First-principles data

As measured, GaLiSe2 (Pna21) has a volume of 22.98 Å³/atom (diffraction). We ran HSE06 hybrid DFT on orthorhombic GaLiSe₂ and found that its cell volume per atom is 23.5 Å³ per atom.
We ran r²SCAN+rVV10 on Sn₂Ge₂O₇ [P-1] and found that its cell volume per atom is 13.4 Å³ per atom.
When Dy2SiO5 [C2/c] is calculated with PBE0, the cell volume per atom is 13.4 Å³ per atom.
Measurements on PrCsP4O12 (P21/c) find a volume of 14.28 Å³/atom (298 K, diffraction). When PrCsP₄O₁₂ [P2₁/c] is calculated with r²SCAN0, the cell volume per atom is 14.3 Å³ per atom.
When Zr3ON [C2/m] (no spin) is calculated with r²SCAN+rVV10, the cell volume per atom is 14.3 Å³ per atom.
When GaCdON [Pmc2₁] is calculated with r2SCAN meta-GGA, the cell volume per atom is 13.7 Å³ per atom.
We ran r2SCAN meta-GGA on the zirconium nickel antimonide Zr₄NiSb [P4/mcc] (NM calculation) and found that its cell volume per atom is 20.8 Å³ per atom.
As measured, NiMo2B2 (Immm) has a volume of 10.23 Å³/atom (diffraction). When orthorhombic NiMo₂B₂ is calculated with r2SCAN meta-GGA, the cell volume per atom is 10.2 Å³ per atom.
When Li₅NCl₂ [R-3m] is calculated with optB86b-vdW, the cell volume per atom is 13.5 Å³ per atom.
In the lab, ScCuO2 (R-3m) shows a volume of 12.75 Å³/atom (diffraction). We ran DFT (PBEsol) on delafossite ScCuO₂ [R-3m] and found that its cell volume per atom is 12.5 Å³ per atom.
We ran r²SCAN+rVV10 on Ga₂BaSiSe₆ [P1] and found that its cell volume per atom is 26.2 Å³ per atom.
When Pd₃AgBi intermetallic [P2₁/m] is calculated with DFT (PBEsol), the cell volume per atom is 16.8 Å³ per atom.
Measurements on RuBaO3 (R-3m) find a volume of 13.78 Å³/atom (diffraction). When cubic RuBaO₃ is calculated with r2SCAN meta-GGA, the cell volume per atom is 12.9 Å³ per atom.
We ran r2SCAN meta-GGA on the calcium aluminum antimonide Ca₃AlSb₃ [Pnma] and found that its cell volume per atom is 29.7 Å³ per atom.
When Pt₂Dy₂O₇ pyrochlore is calculated with HSE06 hybrid DFT, the cell volume per atom is 11.9 Å³ per atom.
We ran r2SCAN meta-GGA on the niobium vanadium indium carbide NbVInC [P-3m1] and found that its cell volume per atom is 14.7 Å³ per atom.
We ran r²SCAN+rVV10 on ZnCuAgSiTe₄ [I-4] and found that its cell volume per atom is 27.7 Å³ per atom.
We ran r²SCAN+U on CuGa5O8 [F-43m] and found that its cell volume per atom is 10.3 Å³ per atom.
When K2Cu3Ge5O14 [P-1] is calculated with r²SCAN+U+rVV10, the cell volume per atom is 13.3 Å³ per atom.
We ran r²SCAN+rVV10 on the indium selenide InSe [I4/mmm] and found that its cell volume per atom is 24.6 Å³ per atom.
We ran r²SCAN+rVV10 on Li₃Mg₂Sn₃ intermetallic [C2/m] and found that its cell volume per atom is 21.6 Å³ per atom.
In the lab, Cr2B (I4/mcm) shows a volume of 9.67 Å³/atom (diffraction). We ran r2SCAN meta-GGA on tetragonal Cr₂B and found that its cell volume per atom is 9.2 Å³ per atom.
We ran HSE06+D3 on the calcium tin oxide CaSn₂O₃ [Pnma] and found that its cell volume per atom is 17.2 Å³ per atom.
As measured, NbTe2 (C2/m) has a volume of 26.20 Å³/atom (diffraction). We ran vdW-DF3-opt2 on monoclinic NbTe₂ and found that its cell volume per atom is 26.0 Å³ per atom.
When TaZnAl intermetallic [Amm2] is calculated with r2SCAN meta-GGA, the cell volume per atom is 14.9 Å³ per atom.
When the scandium nickel silicide Sc₁₂Ni₆Si [Im-3] is calculated with r2SCAN meta-GGA, the cell volume per atom is 18.7 Å³ per atom.
When Ag2CdSiSeS3 [Pmn21] is calculated with HSE06+D3, the cell volume per atom is 22.1 Å³ per atom.
When GdNiAl₂ intermetallic [Cmcm] is calculated with r2SCAN meta-GGA, the cell volume per atom is 18.0 Å³ per atom.
When AuTl₂Sn₃ intermetallic [Cm] is calculated with r2SCAN meta-GGA, the cell volume per atom is 28.0 Å³ per atom.
We ran r2SCAN meta-GGA on the yttrium arsenide Y₆As₅ [C2/m] and found that its cell volume per atom is 26.3 Å³ per atom.
In experiments on GdPt2Si2 (P4/nmm), the volume is 17.17 Å³/atom (diffraction). We ran r²SCAN+rVV10 on the gadolinium platinum silicide GdPt₂Si₂ [P4/nmm] and found that its cell volume per atom is 17.2 Å³ per atom.
When RuIr3O8 [Immm] is calculated with r2SCAN meta-GGA, the cell volume per atom is 10.6 Å³ per atom.